DFT results

1. Rh5Cu (P4/mmm), at 16 GPa: r2SCAN a-axis length 2.645 Å, c lattice constant 10.88 Å, density ρ 12.61 g/cm3, mean distance to the closest neighbouring atom 2.589 Å, smallest first-neighbour distance of copper 2.551 Å, longest center-to-vertex distance in the Cu coordination polyhedron 2.645 Å
2. monoclinic cesium thallium indium telluride Cs$_2$TlInTe$_2$ (Pm): r2SCAN a-axis length 6.600 Å, lattice parameter b 4.910 Å, c lattice constant 16.96 Å, density ρ 5.075 g/cm3, mean distance to the closest neighbouring atom 3.344 Å, β angle of the conventional unit cell 90.07 °
3. BeAg2GeS4 (I-4): r2SCAN a-axis length 5.667 Å, c lattice constant 9.842 Å, density ρ 4.472 g/cm3, mean distance to the closest neighbouring atom 2.241 Å
4. cubic magnesium platinum boride Mg$_2$Pt$_6$B (Fm-3m): r2SCAN a-axis length 8.080 Å, density ρ 15.49 g/cm3, mean distance to the closest neighbouring atom 2.253 Å
5. hexagonal nickel indium germanide Ni$_3$In$_2$Ge (P6/mmm), ε$_{biax}$ = -0.8% in the (11-20) plane: PBEsol a-axis length 4.945 Å, c lattice constant 4.412 Å, density ρ 8.436 g/cm3, mean distance to the closest neighbouring atom 2.525 Å, smallest first-neighbour distance of indium 2.630 Å, longest center-to-vertex distance in the In coordination polyhedron 2.868 Å
6. TiW2N3 (R32): r2SCAN a-axis length 4.947 Å, c lattice constant 16.82 Å, density ρ 12.79 g/cm3, mean distance to the closest neighbouring atom 2.151 Å
7. tetragonal Ag$_2$BeSiTe$_4$ (I-4): r2SCAN a-axis length 6.260 Å, c lattice constant 11.46 Å, density ρ 5.642 g/cm3, mean distance to the closest neighbouring atom 2.550 Å
8. orthorhombic VMoIrRh intermetallic (Pmmm): r2SCAN a-axis length 3.790 Å, lattice parameter b 3.851 Å, c lattice constant 3.860 Å, density ρ 13.03 g/cm3, mean distance to the closest neighbouring atom 2.702 Å
9. trigonal ordered Ge$_{0.25}$Si$_{0.75}$ (P3m1), ε$_{biax}$ = +2.4% in the (0001) plane: r2SCAN a-axis length 3.959 Å, c lattice constant 6.353 Å, density ρ 3.022 g/cm3, mean distance to the closest neighbouring atom 2.394 Å, smallest first-neighbour distance of germanium 2.423 Å, longest center-to-vertex distance in the Ge coordination polyhedron 2.423 Å
10. orthorhombic Cu$_2$GeTe$_3$ (Imm2): r2SCAN a-axis length 4.288 Å, lattice parameter b 12.65 Å, c lattice constant 5.933 Å, density ρ 6.013 g/cm3, mean distance to the closest neighbouring atom 2.566 Å, smallest first-neighbour distance of germanium 2.615 Å [experimental value: a = 4.212 Å (X-ray powder diffraction, on the paper's own axes); Cu2GeTe3 (phase not stated): density = 5.92 g/cm³]
11. kesterite Cu2ZnSnSe4 (I-4), -2% uniaxial strain along [001]: r2SCAN a-axis length 5.743 Å, c lattice constant 11.16 Å, density ρ 5.660 g/cm3, mean distance to the closest neighbouring atom 2.437 Å, smallest first-neighbour distance of selenium 2.408 Å, longest center-to-vertex distance in the Se coordination polyhedron 2.581 Å [experimental value: unstrained Cu2ZnSnSe4 (I-4): a = 5.685, c = 11.329 Å, density = 5.67 g/cm³]
12. rhombohedral Sc$_2$Co$_3$Ga intermetallic (R-3m), under 10 GPa: r2SCAN a-axis length 4.907 Å, c lattice constant 11.29 Å, density ρ 7.119 g/cm3, mean distance to the closest neighbouring atom 2.487 Å, smallest first-neighbour distance of gallium 2.355 Å, longest center-to-vertex distance in the Ga coordination polyhedron 2.355 Å
13. cubic NiBa$_2$SbO$_6$ (Fm-3m): r2SCAN a-axis length 8.022 Å, density ρ 7.092 g/cm3, mean distance to the closest neighbouring atom 2.166 Å
14. trigonal Zn$_4$Hg$_2$S$_3$Se$_3$ (P3m1), -1% uniaxial deformation along [0001]: HSE06 a-axis length 4.058 Å, c lattice constant 19.68 Å, density ρ 5.891 g/cm3, mean distance to the closest neighbouring atom 2.409 Å, smallest first-neighbour distance of zinc 2.328 Å, longest center-to-vertex distance in the Zn coordination polyhedron 2.478 Å
15. tetragonal tin silicide SnSi$_2$ (I-4m2), ε$_{biax}$ = -1% in the (001) plane: r2SCAN a-axis length 4.066 Å, c lattice constant 17.65 Å, density ρ 3.980 g/cm3, mean distance to the closest neighbouring atom 2.483 Å, smallest first-neighbour distance of silicon 2.407 Å, longest center-to-vertex distance in the Si coordination polyhedron 2.569 Å
16. hexagonal ZnBaBO$_3$F (P-6), ε$_{biax}$ = +1% in the (11-20) plane: r2SCAN a-axis length 5.089 Å, c lattice constant 4.337 Å, density ρ 4.836 g/cm3, mean distance to the closest neighbouring atom 1.775 Å, smallest first-neighbour distance of boron 1.377 Å, longest center-to-vertex distance in the B coordination polyhedron 1.378 Å [experimental value: unstrained ZnBaBO3F (P-6): a = 5.066 Å]
17. orthorhombic scandium gallium aluminum nitride ScGa$_2$AlN$_4$ (Amm2): r2SCAN a-axis length 3.229 Å, lattice parameter b 6.525 Å, c lattice constant 9.072 Å, density ρ 4.646 g/cm3, mean distance to the closest neighbouring atom 1.935 Å, smallest first-neighbour distance of scandium 2.027 Å
18. orthorhombic CaGeO$_3$ perovskite, +1% uniaxial deformation along [001]: r2SCAN a-axis length 5.276 Å, lattice parameter b 7.422 Å, c lattice constant 5.314 Å, density ρ 5.130 g/cm3, mean distance to the closest neighbouring atom 1.984 Å, smallest first-neighbour distance of oxygen 1.892 Å [experimental value: CaGeO3 (Pnma): a = 5.269, b = 7.445, c = 5.261 Å (diffraction, on the paper's own axes); unstrained CaGeO3 (perovskite, Pnma): density = 5.17 g/cm³]
19. orthorhombic Pd$_5$Zn intermetallic (Cmmm): r2SCAN a-axis length 3.826 Å, lattice parameter b 11.65 Å, c lattice constant 3.936 Å, density ρ 11.30 g/cm3, mean distance to the closest neighbouring atom 2.705 Å
20. rhombohedral beryllium cadmium zinc sulfide BeCdZn$_2$S$_4$ (R3m), ε$_{biax}$ = +1.5% in the (0001) plane: r2SCAN a-axis length 3.845 Å, c lattice constant 37.53 Å, density ρ 3.945 g/cm3, mean distance to the closest neighbouring atom 2.280 Å, smallest first-neighbour distance of sulfur 2.078 Å, longest center-to-vertex distance in the S coordination polyhedron 2.514 Å
21. orthorhombic titanium oxide Ti$_3$O (Cmmm): r2SCAN a-axis length 4.446 Å, lattice parameter b 8.256 Å, c lattice constant 2.909 Å, density ρ 4.963 g/cm3, mean distance to the closest neighbouring atom 2.086 Å
22. KNaCd2Bi2 (P4mm): r2SCAN a-axis length 4.806 Å, c lattice constant 8.278 Å, density ρ 6.122 g/cm3, mean distance to the closest neighbouring atom 3.193 Å, mean interatomic distance between bismuth and its 4 nearest neighbouring atoms 3.043 Å
23. rhombohedral CdSbAs (R3m): PBEsol a-axis length 3.842 Å, c lattice constant 17.04 Å, density ρ 7.070 g/cm3, mean distance to the closest neighbouring atom 2.806 Å, mean interatomic distance between cadmium and its 6 nearest neighbouring atoms 2.991 Å
24. orthorhombic Ba$_2$GeSe$_4$ (Ama2), ε$_{biax}$ = -0.8% in the (001) plane: r2SCAN a-axis length 10.63 Å, lattice parameter b 10.98 Å, c lattice constant 7.817 Å, density ρ 4.828 g/cm3, mean distance to the closest neighbouring atom 2.593 Å, smallest first-neighbour distance of barium 3.138 Å